Calculated properties

Compound  Symmetry  Case  lab value  Theory  Computed VBM–CBM gap [eV]
C40 vanadium disilicide  P6₂22  -  band gap 0 eV (a metal, no gap)  r²SCAN+D3(BJ)  0.00
Cd₂SSe  Pmmn  -  -  HISS  1.01
In₄HgSe₃(110) slab  Pmn2₁  12.0 Å film  -  HISS  0.80
AgInSe2  Pna21  (100) surface, 7.3 Å film  bulk AgInSe2 (chalcopyrite, I-42d): band gap 1.24 eV (direct)  optB88-vdW  1.15
Hf3SnSe6Te2  Cm  -  -  BEEF-vdW  0.00
VPO5  P4/nmm  -  -  DD-r²SCANH  3.73
SrZrN2  Imma  -  -  HSE03+SOC  0.00
Ru₅PtAg₄Cu₄  P1̄  -  -  HSE06  0.00
niobium diarsenide (NbAs₂)  C2/m  (100) surface plane, 4.1 Å film  bulk NbAs2 (C2/m): band gap 0 eV (a metal, no gap)  LDA  0.00
LiCl2  P-1  (100) surface, 14.0 Å film  -  HSE06  4.27
Ga₃SiSn₄Bi₄  Cm  -  -  HSE06  0.00
YAu₂  I4/mmm  -  -  HSE06  0.00
Ni₂AuZn  -  (100) slab, about 8 Å thick (on the ordered crystal's own axes)  -  HSE12s  0.00
Ru₃Ir(100) slab  Imm2  4.1 Å film  -  r2SCAN  0.00
Al5P3AsSb  R3m  (11-20) surface, 4.0 Å film  -  HSE06  2.61
GaAl₄As₂Sb₃(010) slab  Cm  6.3 Å film  -  HISS+SOC  0.84